Calculated properties

| Crystal | Symmetry | System | Method | Remark | Result | measured |
|---|---|---|---|---|---|---|
| Au₂Ag | Immm | (001) plane strained biaxially by -3% | DFT (LDA) | - | volume 16.3 Å³ per atom | - |
| NbTi₂Ge₆ | C222 | (010) plane strained biaxially by -1% | TPSS | - | volume 15.7 Å³ per atom | - |
| SnWSe₄ | P6̄m2 | - | LAK | doubtful: it includes the strain energy of another functional's geometry | energy of formation -0.13 eV per atom | - |
| VTaLi₂O₆ | R3 | - | vdW-DF | doubtful | mean electron mass 2.19 electron masses | - |
| CuAu-ordered Al₀.₅Ga₀.₅N | - | - | PW91 | - | volume 11.2 Å³ per atom | - |
| Al₃In₃LuMg | P4̄m2 | at the lattice parameters of MgLuIn₃Ga₃ | DFT-PBE | - | density of states within about 0.2 eV of the Fermi level 0.425 states/eV per atom | - |
| AlFeLa₂O₆ | R3̄ | (0001) plane strained biaxially by -3% | DFT-PBEsol | doubtful | density of states within about 0.2 eV of the Fermi level 0.444 states/eV per atom; spin polarisation near the Fermi level -100 %; largest spin moment on one atom 0.869 μB; energy relative to the unstrained cell 23.09 meV/atom | - |
| ordered CaCd₀.₅Zn₀.₅Se₂ | P4/mmm | - | PW91 | doubtful | density of states within about 0.2 eV of the Fermi level 0.121 states/eV per atom | - |
| ordered Si₀.₅Ge₀.₅ | P3m1 | - | rev-vdW-DF2 | without LO-TO splitting | top optical phonon 480 cm⁻¹ | Si0.5Ge0.5 (diamond-type random alloy, Fd-3m): highest zone-centre phonon 490 cm⁻¹ (film, 300 K, Raman scattering) |
| AlInMgO₄ | R3m | (0001) plane strained biaxially by +1.6% | MACE-MPA-0 (machine-learned potential) | - | volume 11.8 Å³ per atom | - |
| Rh₂YSi₂ | I4/mmm | P = 4 GPa | MACE-MPA-0 (machine-learned potential) | - | volume 16.1 Å³ per atom | - |
| Al₂ScLaO₆ | R32 | - | DFT-PBE | - | energy of formation -3.15 eV per atom | - |